Formula & Symmetry & System & Functional & Remark & Result & lab value \\
\hline
Ti$_{2}$GaC MAX phase & P6$_{3}$/mmc & point defect $\mathrm{Li_{Ga}}$, 1 in every 8 substituted & r2SCAN & - & substitution energy 2.0 eV & - \\
zircon (ZrSiO$_{4}$) & - & point defect $\mathrm{Se_{Si}}$, 1 in every 6 substituted & HSE06 & - & calculated widest gap near the Fermi level 4.439 eV; calculated gap between filled and empty levels 4.439 eV & undoped ZrSiO4 (I41/amd): band gap = 7.1 eV (estimate from synchrotron-excited luminescence spectra) \\
Hf3ZrC2Sn2 & P3m1 & (11-20) surface, 6.6 Å film & PBEsol & - & density of states within about 0.2 eV of the Fermi level 0.663 states/eV per atom & - \\
Cr$_{3}$Mn$_{4}$ & I4/mmm & - & PBEsol & - & volume 11 Å³/atom & - \\
NiAs-type AlAs & P63/mmc & Ga substituting for Al, 1 in 24 & r2SCAN-L & doubtful: it includes the strain energy of another functional's geometry & substitution energy 0.7 eV & - \\
ordered HfAl$_{2.5}$Ga$_{0.5}$ & C222 & - & PBEsol & - & reflectance at 589 nm 54.63 %; refractive index at 589 nm 5.240; extinction coefficient at 589 nm 2.695; refractive index at 193 nm 0.919; extinction coefficient at 193 nm 2.828 & - \\
Ta$_{2}$NbMoCo$_{12}$ & C2 & neutral point defect $\mathrm{v_{Co}}$ (site 1 of 6), supercell of 32 atoms & HSE06 & - & density of states within about 0.4 eV of the Fermi level 0.458 states/eV per atom & - \\
MnFe6Al5 & - & (010) film, about 12 Å thick ({110} on the underlying cubic axes) & PBEsol+DMFT & - & calculated band gap 0.0 eV & - \\
YPd5Al2 & I4/mmm & - & PBEsol & - & formation energy -1.0 eV/atom & - \\
spinel ZnCo$_{2}$O$_{4}$ & - & neutral point defect $\mathrm{v_{Zn}}$, 28-atom supercell, referenced to the pure elements & r2SCAN+rVV10 & doubtful: it includes the strain energy of another functional's geometry & formation energy 4.8 eV & - \\
Sr2P & R-3m & (11-20) surface, 11.1 Å film & r2SCAN & - & work function 2.5 eV & - \\
Mg$_{2}$NiAg(110) surface & P4/mmm & d$_{slab}$ = 19.5 Å & PBEsol & - & density of states within about 0.2 eV of the Fermi level 0.445 states/eV per atom & - \\
Pd8AuIn2 & Immm & (001) surface, 12.0 Å film & HSE06 & - & work function 4.7 eV & - \\
La$_{2}$Cu$_{4}$Ga$_{3}$Sn & C222 & point defect $\mathrm{Zn_{Ga}}$ (5-fold site), 1 in every 9 substituted & r2SCAN & doubtful: it includes the strain energy of another functional's geometry & substitution energy 0.7 eV & - \\
Heusler Co2MnGa & Fm-3m & W substituting for Mn, 1 in 8 & PBEsol & - & substitution energy 0.2 eV & - \\
Ga$_{2}$SnBi$_{2}$(101) surface & I4/mmm & d$_{slab}$ = 11.2 Å & PBEsol+D3 & doubtful & density of states within about 0.2 eV of the Fermi level 0.500 states/eV per atom & - \\
Cu7GaSi2 & I4/mmm & (100) surface, 4.0 Å film & PBEsol & doubtful & work function 4.6 eV & - \\
Mg4GaSn5 & P4/mmm & - & r2SCAN+D3(BJ)-ATM & - & volume 23 Å³/atom & - \\
PtNi$_{2}$Al$_{3}$ & P$\bar{3}$m1 & - & HSE06 & - & calculated band gap 0.0 eV & - \\
CsRb2CrF6 & Fm-3m & - & r2SCAN+rVV10 & - & formation energy -3.1 eV/atom & - \\
CoNi2InSb & P-6m2 & - & optB88-vdW & - & lowest optical phonon at the zone centre (negative if imaginary) 85.37 cm⁻¹ & - \\
Zr$_{4}$Pt$_{2}$NiPd & Pm & - & HSE06 & - & density of states within about 0.4 eV of the Fermi level 0.563 states/eV per atom; energy of mixing from Zr2PtPd and Zr2PtNi in the Pmn21 structure 1.537 meV/atom & - \\
ordered CoIn$_{0.2}$Al$_{0.8}$(110) surface & P4/mmm & d$_{slab}$ = 8.0 Å & PBEsol & - & calculated band gap 0.0 eV & - \\
In$_{2}$Al$_{6}$P$_{5}$As$_{3}$ & P3m1 & neutral point defect $\mathrm{v_{P}}$ (site 1 of 5), supercell of 48 atoms & r2SCAN & - & largest spin moment on one atom 0.109 μB & - \\